First-principles data

Sc9Ga3O2 [P-3m1] was studied in r2SCAN meta-GGA, where its volumetric mass density equals 4.31 g/cc, its decomposition energy (negative if stable) equals 23 meV atom⁻¹, its energy of cohesion equals 4.87 eV per atom and its DOS at E_F equals 0.51 per eV per atom. The (001) surface of Ta5GeB2 [I4/mcm] was studied in the study of adsorption in BEEF-vdW (on RPBE's structures), where its σ(E_ads) of CO from the BEEF-vdW ensemble equals 0.27 eV. Ce3Zr5O16 [C222] was studied in r2SCAN meta-GGA, where its formation energy of a surface O vacancy equals 1.85 eV. Sr6LaCr(BO3)6 [R-3] was studied in HSE06 (on a learned potential's structures, which DFT didn't relax again where its forces were small, with any size correction from that potential's own relaxations, and in HSE06's lattice), where its HSE06 migration barrier of interstitial Cu along the lowest-energy path equals 0.577 eV. Within r2SCAN meta-GGA, the (111) surface of PuSi [Pnma] is found to have a surface energy per unit area of 1.3 J m-2. CdAlBiTe [R3m] was studied in r2SCAN+rVV10, where its mean atomic volume equals 33 Å³/atom. sinoite (Si2ON2) (spin polarisation off) was studied in r2SCAN meta-GGA, where its mean atomic volume equals 12 Å³/atom. In experiments on Si2ON2 (Cmc21), the volume is 11.76 Å³/atom (diffraction). Within GGA-PBEsol, YIr2Si2 [I4/mmm] is found to have a total magnetic moment per atom of 0.0 μB/atom. Within a search for surface states (r2SCAN), stannite-type Cu2CdSiTe4 is found to have a theoretical extension of empty surface states into the gap from the conduction band edge of 0.00 eV, a theoretical in-gap extent of occupied surface states above the bulk VBM of 0.00 eV and a theoretical energy range of the band gap covered by surface states of 0.00 eV. Within r2SCAN meta-GGA, Mg7NbO6(O2)5 [R3] is found to have a ΔH_f of -1.9 eV per atom. Y27CuB53 [P-6m2] was studied in r2SCAN meta-GGA, where its mean atomic volume equals 12 Å³/atom. SrIr2Al5 [Immm] was studied in r2SCAN meta-GGA, where its mean E_vac for a set of vacancies equals 1.97 eV. Within r2SCAN+rVV10, a (114) slab of NbAs [I4_1md] is found to have a surface energy per unit area of 2.4 J m-2. Zr2V2FeCo [P2_1/m] was studied in r2SCAN meta-GGA, where its modulus of elasticity in shear equals 49 GPa and its E equals 131 GPa. Within r2SCAN meta-GGA, BaSiN2 [Cmce] is found to have an ε_elec from r2SCAN of 4.90. Within r2SCAN meta-GGA, Ti5V [Amm2] (spin polarisation off) is found to have a mean atomic volume of 17 Å³/atom.